r2SCAN+U run on PbNi3O6 [R3] finished: atomic volume = 10.4 Å³/atom
r2SCAN+rVV10 run on KMn4As3 (potassium manganese arsenide) [R-3m] finished: atomic volume = 21.8 Å³/atom
r2SCAN run on tetragonal γ-lithium aluminate finished: atomic volume = 10.4 Å³/atom [measured: volume = 10.52 Å³/atom (diffraction)]
r2SCAN run on ZrPdSb (zirconium palladium antimonide) [P4/nmm] finished: atomic volume = 20.1 Å³/atom [measured: ZrPdSb (Pnma): volume = 19.17 Å³/atom (diffraction)]
r2SCAN+rVV10 run on HISi2 [P3m1] finished: atomic volume = 23.3 Å³/atom
r2SCAN+rVV10 run on Br2CsISn [P4/mbm] finished: atomic volume = 40.0 Å³/atom
r2SCAN+rVV10 run on silicon monotelluride [R3m], no spin finished: atomic volume = 24.7 Å³/atom
r2SCAN+rVV10 run on BrITl2 [Amm2] finished: atomic volume = 35.7 Å³/atom
r2SCAN run on B2BeN2 [P3m1] finished: atomic volume = 6.5 Å³/atom
r2SCAN run on Th2CoOsSi2 (thorium cobalt osmium silicide) [Imm2] finished: atomic volume = 20.2 Å³/atom
rev-vdW-DF2 run on ZrPI [Pmmn] finished: atomic volume = 29.0 Å³/atom
r2SCAN+rVV10 run on Pb7O(BO3)(CO3)3(OH)3 [P63mc] finished: atomic volume = 13.6 Å³/atom [measured: volume = 14.21 Å³/atom (298 K, diffraction)]